First-principles data

| Compound | Space group | System | observed | Method | Remark | Result |
|---|---|---|---|---|---|---|
| perovskite YTiO3 | Pnma | - | band gap = 1.0 eV (Mott gap, approximate), band gap = 0.6 eV (single crystal, 4 K, absorption onset) | r2SCAN+U | - | calculated least direct gap 1.27 eV; calculated band gap with spin-orbit coupling 1.20 eV |
| potassium hydride | Cmcm, orthorhombic | - | - | HSE | - | calculated least direct gap 4.12 eV |
| barium holmium palladium oxide BaHo$_{2}$PdO$_{5}$ | Pnma, orthorhombic | - | - | r²SCAN | - | formation energy -3.0 eV/atom |
| lead magnesium sulfide Pb$_{4}$MgS$_{5}$ | R$\bar{3}$m, rhombohedral | - | - | r2SCAN+rVV10 | without LO-TO splitting | highest zone-center phonon frequency 288 cm-1 |
| Al$_{4}$As$_{2}$S$_{3}$ | Pca2$_{1}$, orthorhombic | - | - | r²SCAN | - | bulk modulus 45 GPa |
| ordered ZnGa$_{0.5}$Al$_{1.5}$ | P$\bar{3}$m1, trigonal | - | - | optB86b-vdW | - | density 4.82 g/cm³; energy above competing phases 29 meV/atom; states at Fermi level 0.38 per eV per atom |
| tantalum tungsten oxide Ta$_{2}$W$_{2}$O$_{11}$ | C2, monoclinic | - | - | r2SCAN+U | - | bulk modulus 187 GPa |
| zinc-blende boron monophosphide | - | bands: hse06, direction: fastest, kelvin: 300, field: 100, length: 50 | - | ensemble Monte Carlo (on r2SCAN's valleys corrected by HSE06) | - | maximum drift velocity of electrons 1.39 10⁷ cm/s; field at which electrons reach 90% of their maximum velocity 42 kV/cm; fall of the electrons' velocity between the field of its maximum and twice that field 4 %; drift velocity of electrons at 100 kV/cm 1.39 10⁷ cm/s; mean energy of electrons at 100 kV/cm 0.257 eV; mean velocity of electrons over their first 50 nm at 100 kV/cm 1.68 10⁷ cm/s |